Formula; Space group; Method; Enthalpy of formation [eV atom⁻¹]; lab value
(C₃H₃N₃)₂(I₂); P-1, No. 2; r²SCAN+D4; 0.20; -
LiCu₂Ga; P6₃/mmc, No. 194; r2SCAN meta-GGA; -0.15; -
Mg₃AsN; Imma, No. 74; r2SCAN meta-GGA; -0.89; -
La₂Sm₃CuBi₃; P6₃/mcm, No. 193; r2SCAN meta-GGA; -0.85; -
LaSbF8; P-1; r2SCAN meta-GGA; -3.23; -
ZnCl2; Pnma; r2SCAN meta-GGA; -1.32; ZnCl2 (Pna21): formation enthalpy = -1.434 eV per atom (at 298 K)
Ni₃Fe₃Se₅S₃; Cm, No. 8; r2SCAN meta-GGA; -0.42; -
KNaFeO(PO₄); Pbcn, No. 60; r2SCAN meta-GGA; -2.21; -